Calculated properties

[HSE] ScBiAl2O6 (No. 146), (0001) biaxial strain, ε = +1%: calculated smallest direct gap = 4.243 eV
[GGA-PBEsol] C (carbon) (No. 227): calculated smallest direct gap = 5.543 eV; vs measured: smallest direct gap = 7.4 eV (diamond, single crystal, 300 K, type IIa, optical)
[GGA-PBE] CdZn3S4 (P3m1): calculated smallest direct gap = 1.660 eV; vs measured: Cd0.25Zn0.75S (alloy, P63mc): band gap = 3.2 eV (film, optical absorption)
[GW (G0W0@PBE)] WZ gallium(III) arsenide: calculated smallest direct gap = 1.279 eV; vs measured: GaAs (sphalerite, F-43m): band gap = 1.43 eV (at Γ)
[HSE] 8H-carborundum, uniaxially strained by +1.5% along [11-20], zero transverse strain: calculated smallest direct gap = 3.835 eV; vs measured: unstrained SiC (cubic, F-43m): smallest direct gap = 6.0 eV (300 K)
[r²SCAN] HfZrO4 (I41/a), +3% biaxial strain in the (001) plane: calculated smallest direct gap = 4.282 eV
[HSE06@PBE] Ga3AlO6 (Cm), +1% uniaxial strain along [001]: calculated smallest direct gap = 4.515 eV; vs measured: Al0.5Ga1.5O3 (alloy, monoclinic beta, C2/m): band gap = 5.15 eV (film, XPS energy loss onset)
[HSE] Bi3V3N8 (No. 6): calculated smallest direct gap = 1.454 eV
[r²SCAN] Cd5HgS6 (No. 156), [0001]–[11-20] shear strain: +2.25%: calculated smallest direct gap = 1.041 eV
[GW (G0W0@PBEsol)] GeSiO4 (Cmmm), +2% biaxial strain in the (001) plane: calculated smallest direct gap = 5.263 eV
[HSE03] rock-salt tin monotelluride (No. 225) (remark: doubtful: the gap is so narrow that the bands may be crossed or inverted): calculated smallest direct gap = 0.130 eV; vs measured: band gap = 0.18 eV
[LDA] OsSe2 (Pnnm): calculated smallest direct gap = 0.785 eV